DFT results

DD-RSH-CAM predicts that CdTe (space group R3m) has a calculated E_gap of 1.82 eV. When CdTe (F-43m) is measured, the band gap is 1.44 eV.